TiSiN2O (Cc) by HSE06 => theoretical smallest direct gap 3.768 eV
trigonal Rb2TeO3 (rubidium tellurite) (P321) by r2SCAN+D3(BJ) => theoretical smallest direct gap 4.084 eV
trigonal PbCd2STe2 (P3m1) by HSE06 => theoretical smallest direct gap 2.018 eV
hexagonal ordered W0.5Mo0.5S2 (P-6m2) by N12-SX => theoretical smallest direct gap 1.960 eV [experiment: W0.5Mo0.5S2 (alloy, P63/mmc): smallest direct gap 1.92 eV (80 K, reflectance)]
orthorhombic BaAl2Te4 (Cccm) by HSE06 => theoretical smallest direct gap 2.454 eV
tetragonal RbBa2SbO (P4/mmm) by rSCAN => theoretical smallest direct gap 0.406 eV
triclinic Ba2Te2SeS (P1), (001) plane strained biaxially by -1.2% by HSE06 => theoretical smallest direct gap 1.573 eV, energy relative to the unstrained cell 1.752 meV/atom, mean in-plane stress, positive in tension -0.643 GPa
orthorhombic Cs2P2SO5 (Imm2) by mTASK => theoretical smallest direct gap 6.065 eV
monoclinic Hf3S5Se (Cm) by r2SCAN+D3(BJ) => theoretical smallest direct gap 1.310 eV [experiment: Hf3S5Se (alloy, P-3m1): band gap 1.73 eV (300 K, optical absorption edge)]
tetragonal PbHg2MgTe4 (I-4), constrained to the CdHg2MgTe4 lattice by HSE06 => theoretical smallest direct gap 1.986 eV
MgGeN2 (I-42d) by HSE06 => theoretical smallest direct gap 4.054 eV, hole mass (harmonic mean over directions) 0.580 m_e [experiment: MgGeN2 (Pna21): band gap 4.28 eV (film, optical transmittance)]
β-CuCNS (P63mc), (10-10) plane strained biaxially by -0.5% by HSE06 => theoretical smallest direct gap 3.637 eV [experiment: CuCNS (rhombohedral beta-CuCNS, R3m): smallest direct gap 3.84 eV (film, UV-vis absorption)]
tetragonal GaAlPSb (P-4m2) by PBEsol => theoretical smallest direct gap 0.313 eV
orthorhombic Cd3SSeTe (Imm2) by sX-LDA => theoretical smallest direct gap 1.011 eV
rhombohedral Hf2ZrSe6 (R-3) by HSE06+D3(BJ) => theoretical smallest direct gap 1.671 eV
SrTiNiAs2 (I-4m2) by HSE06 (remark: doubtful) => theoretical smallest direct gap 0.600 eV
InB3N4 (P-43m), +1% biaxial strain in the (111) plane by GFN1-xTB (tight binding) => theoretical smallest direct gap 3.731 eV
tetragonal LiLa2AuO2Te2 (P-4m2), +1.5% biaxial strain parallel to (001), zero out-of-plane strain by WC => theoretical smallest direct gap 1.163 eV
Cd3STe2 (Imm2), -3% biaxial strain in the (001) plane, other dimensions held by HSE06 => theoretical smallest direct gap 1.470 eV, energy relative to the unstrained cell 18.45 meV/atom, mean in-plane stress, positive in tension -3.317 GPa
monoclinic ordered GeS0.5Te0.5 (Cm), (001) plane strained biaxially by +1% by r2SCAN0 => theoretical smallest direct gap 1.483 eV
tetragonal AlGe2Sb (I-42d) by HISS => theoretical smallest direct gap 1.167 eV
Ba4AsSe2Br (P2/m), on the lattice of Ba4AsSe2Cl by DSH => theoretical smallest direct gap 1.499 eV
orthorhombic BaS3 (barium trisulfide) (Aea2) by HSE06 => theoretical smallest direct gap 2.244 eV [experiment: BaS3 (P-421m): optical gap 2.6 eV (give or take 0.1, at room temperature, from a Tauc plot of transmittance, on a polycrystalline film)]
rhombohedral GeCd2Zn3O6 (R3) by HISS => theoretical smallest direct gap 3.350 eV, hole mass (harmonic mean over directions) 0.990 m_e